DFT results

At the PW91 level, tetragonal Ba2SbTaO6 (P4/mmm) shows a density of states within about 0.2 eV of the Fermi energy of 0.111 states/eV per atom. According to PBE+D3(BJ), zircon-type lutetium phosphate (I4_1/amd) (remark: doubtful: it includes the strain energy of another functional's geometry) has a total energy with respect to the P6222 structure of -75.92 meV/atom. According to DFT-LDA, tetragonal sodium bismuth titanate (NaBiTi2O6) (P4mm) has a computed electronic band gap of 2.33 eV. In the lab, Bi0.5Na0.5TiO3 (rhombohedral perovskite, R3c) shows a band gap of 3.3 eV. At the PET-MAD-S 1.6 (machine-learned potential) level, MoZr2N3 (P-3m1) shows an isotropic shear modulus μ (Hill approximation) of 87.22 GPa, a Hill-averaged Young's modulus of 233.1 GPa, a C11 of 339.6 GPa, a C12 of 188.3 GPa, a C13 of 174.0 GPa and a C33 of 380.9 GPa. According to PBE+D3(BJ), trigonal PbAl2GeO6 (P-3m1) has a cell parameter a of 3.100 Å, a lattice parameter c of 14.21 Å, a calculated density of 6.033 g/cm3 and a mean NN distance of 1.906 Å. At the DFT (PBE) level, rhombohedral InSc3O6 (R3) (-2% isotropic strain within the (0001) plane) shows a strain energy per atom of 10.85 meV/atom and a mean biaxial stress (tension positive) of -6.931 GPa. At the DFT (PBEsol) level, monoclinic Pb3Se2Te (C2/m) (ordered variant in Immm) shows an average volume per atom of 30.0 Å3/atom. According to MACE-MPA-0 (machine-learned potential), tetragonal Fe3Co2Ni (P4/mmm) has an average volume per atom of 11.7 Å3/atom. At the DFT (PBEsol) level, triclinic Li2ZnTiH8 (P-1) (under 5 GPa pressure) shows an average volume per atom of 6.9 Å3/atom. According to PET-OMat-S (machine-learned potential), indium phosphide (InP) has an enthalpy of formation of -0.23 eV atom⁻¹. Experimentally, it has a formation enthalpy of -70.2 kJ/mol, or -0.364 eV per atom (give or take 0.023, from red phosphorus, at 298 K, by solution calorimetry in liquid tin). At the PBE+D3(BJ) level, ScIn2P2Bi (P-6m2) shows a computed electronic band gap of 0.00 eV. At the DFT (PBE) level, MoReSe4 (P-6m2) shows a density of states within about 0.2 eV of the Fermi energy of 0.556 states/eV per atom. According to PET-OMat-S+D3(BJ) (machine-learned potential), 4H-zinc sulfide (P6_3mc) (+1.6% isotropic strain within the (0001) plane) has a strain energy per atom of 4.661 meV/atom and a mean biaxial stress (tension positive) of 2.380 GPa. At the DFT (PBE) level, InGaAl2N4 (Cm) (+1.6% biaxial strain in the (001) plane) shows a longest Al bond length in the first coordination shell of 1.999 Å and a strain along the (001) plane normal of -1.222 %. At the WC level, tetragonal HfCd (P4/nmm) shows a computed electronic band gap of 0.00 eV. According to DFT-LDA, hexagonal SbPbS2 (P6_3/mmc) has a density of states within about 0.2 eV of the Fermi energy of 0.350 states/eV per atom.